Computed values

Calculations on CdPd2Sc (space group Fm-3m) with MS2 yield a density of states within about 0.2 eV of the Fermi level of 0.557 states/eV per atom and a mean Fermi velocity of 6.463 10⁵ m/s.

With DFT-PBEsol, we obtain for Co3Y4Zn (space group Pmm2) (+1% biaxial strain in the (010) plane, other dimensions held) a density of states within about 0.2 eV of the Fermi level of 1.022 states/eV per atom, a spin polarisation near the Fermi level of -22.24 %, a largest spin moment on one atom of 0.787 μB, an energy relative to the unstrained cell of 1.703 meV/atom and a mean in-plane stress, positive in tension of 1.432 GPa.

Calculations on L21-AlNi2Ti with DFT-r2SCAN yield a density of states within about 0.2 eV of the Fermi level of 0.815 states/eV per atom and a mean Fermi velocity of 3.240 10⁵ m/s.

Calculations on CuNiTi4 (space group P4/mmm) (at 4 GPa) with mBEEF yield a density of states within about 0.2 eV of the Fermi level of 0.615 states/eV per atom.

Calculations on AlCuRh2 (space group P2/m) with DFT-PBEsol yield a density of states within about 0.2 eV of the Fermi level of 0.607 states/eV per atom.

With sX-LDA, we obtain for LiPd2Sb (space group Fm-3m) (on the lattice of YPd2Sb) a density of states within about 0.2 eV of the Fermi level of 0.365 states/eV per atom and a mean Fermi velocity of 8.843 10⁵ m/s.

Calculations on CoGe2Hf2 (space group C2/m) (at 15 GPa) with DFT-PBEsol yield a density of states within about 0.2 eV of the Fermi level of 0.499 states/eV per atom.

With rev-vdW-DF2, we obtain for InLaO6Pt (space group P312) (on the lattice of LaPtAlO6) a density of states within about 0.2 eV of the Fermi level of 0.837 states/eV per atom.

Calculations on FeMg6Ge2 (space group P-62m) (-3% biaxial strain in the (11-20) plane) with BEEF-vdW yield a density of states within about 0.2 eV of the Fermi level of 0.367 states/eV per atom, a spin polarisation near the Fermi level of -10.85 % and a largest spin moment on one atom of 2.020 μB.

With DFT-r2SCAN, we obtain for Al2Cu3PdZr2 (space group P3m1) a density of states within about 0.2 eV of the Fermi level of 0.367 states/eV per atom.

With DFT-r2SCAN, we obtain for a sheet of NbPtSe2Te2 a density of states within about 0.2 eV of the Fermi level of 0.566 states/eV per atom.

Calculations on C3W4 (space group R-3m) (on the lattice of V4C3) with OFR2 yield a density of states within about 0.2 eV of the Fermi level of 0.412 states/eV per atom.

With DFT-HSE06, we obtain for NY5 (space group R-3m) (-2.25% uniaxial strain along [1-100], other dimensions held) a density of states within about 0.2 eV of the Fermi level of 0.806 states/eV per atom, an energy relative to the unstrained cell of 5.037 meV/atom and a uniaxial stress, positive in tension of -2.750 GPa.

With r2SCAN+SOC, we obtain for AgIn4LiSi2Sr2 (space group Amm2) a density of states within about 0.2 eV of the Fermi level of 0.197 states/eV per atom.

Calculations on CoNi2Zn (space group P4/mmm) with WC yield a density of states within about 0.2 eV of the Fermi level of 1.274 states/eV per atom, a mean Fermi velocity of 2.057 10⁵ m/s, a spin polarisation near the Fermi level of -73.60 % and a largest spin moment on one atom of 1.527 μB.

With DFT-PBEsol, we obtain for Pd2Sn (space group P6_3/mmc) a density of states within about 0.2 eV of the Fermi level of 0.415 states/eV per atom.

With BLYP, we obtain for RhTa (space group P4/nmm) a density of states within about 0.2 eV of the Fermi level of 0.962 states/eV per atom.

With PBEsol+SOC, we obtain for CoInPt6 (space group P4/mmm) (remark: not the ground state) a density of states within about 0.2 eV of the Fermi level of 1.115 states/eV per atom, a largest spin moment on one atom of 2.000 μB and a largest orbital moment on one atom, in size of 0.052 μB.

With DFT-PBEsol, we obtain for O3RuSr (space group Imma) (+1% biaxial strain in the (010) plane) a density of states within about 0.2 eV of the Fermi level of 0.486 states/eV per atom, a spin polarisation near the Fermi level of -18.81 %, a largest spin moment on one atom of 1.254 μB, an energy relative to the unstrained cell of 2.488 meV/atom and a mean in-plane stress, positive in tension of 3.554 GPa. Experiment gives O3RuSr (Pnma) an ordered moment of 1.4 μB (for Ru, at a low temperature, by neutron diffraction, on a powder).

With WC, we obtain for F6NbPb (space group Fm-3m) (remark: doubtful: the average over energy may be far from the value at the Fermi level itself, and can even change the other way) a density of states within about 0.2 eV of the Fermi level of 1.859 states/eV per atom.

Calculations on Ge3S2Te4 (space group P3m1) (+1% biaxial strain in the (0001) plane, other dimensions held) with DFT-HSE06 yield a density of states within about 0.2 eV of the Fermi level of 0.466 states/eV per atom.

With SOGGA, we obtain for a sheet of GeSeTe a density of states within about 0.2 eV of the Fermi level of 0.581 states/eV per atom.

With DFT-PBEsol, we obtain for PdSeTe (space group Pmn2_1) a density of states within about 0.2 eV of the Fermi level of 0.579 states/eV per atom, a shear modulus (Hill average) of 16.68 GPa, a Young's modulus (Hill average) of 47.23 GPa, a Poisson's ratio (Hill average) of 0.416, a longitudinal speed of sound in a polycrystal of 3.869 km/s and a transverse speed of sound in a polycrystal of 1.471 km/s.

Calculations on AlIr2Ti (space group Fm-3m) with DFT-HSE06 yield a density of states within about 0.2 eV of the Fermi level of 0.740 states/eV per atom and a mean Fermi velocity of 3.522 10⁵ m/s.

With DFT-r2SCAN, we obtain for ordered In0.75Ga0.25As (space group I4/mmm) (+1.6% biaxial strain in the (001) plane) a density of states within about 0.2 eV of the Fermi level of 0.555 states/eV per atom, an energy relative to the unstrained cell of 5.703 meV/atom and a mean in-plane stress, positive in tension of 2.472 GPa.

With WC, we obtain for Cr5V (space group Cmmm) a density of states within about 0.2 eV of the Fermi level of 0.565 states/eV per atom.

With DFT (LDA), we obtain for LaCuGa (space group P63/mmc) a density of states within about 0.2 eV of the Fermi level of 1.149 states/eV per atom.

With optPBE-vdW, we obtain for Au5Pt (space group C2/m) a density of states within about 0.2 eV of the Fermi level of 0.335 states/eV per atom.

Calculations on CdTa2 (space group Fmmm) with DFT-PBEsol yield a density of states within about 0.2 eV of the Fermi level of 0.717 states/eV per atom, a mean Fermi velocity of 4.454 10⁵ m/s, a shear modulus (Hill average) of 64.51 GPa, a Young's modulus (Hill average) of 170.4 GPa, a Poisson's ratio (Hill average) of 0.321 and a longitudinal speed of sound in a polycrystal of 4.128 km/s.

With rSCAN, we obtain for CGaTa2 MAX phase (space group P6_3/mmc) (at 16 GPa) a density of states within about 0.2 eV of the Fermi level of 0.318 states/eV per atom.

With WC, we obtain for Co3Pt2 (space group P-3m1) (+1.5% biaxial strain in the (0001) plane, other dimensions held) a density of states within about 0.2 eV of the Fermi level of 1.028 states/eV per atom, a spin polarisation near the Fermi level of -39.13 % and a largest spin moment on one atom of 1.890 μB.

With DFT-HSE06, we obtain for Pb7Sc3 (space group Cmmm) a density of states within about 0.2 eV of the Fermi level of 0.460 states/eV per atom.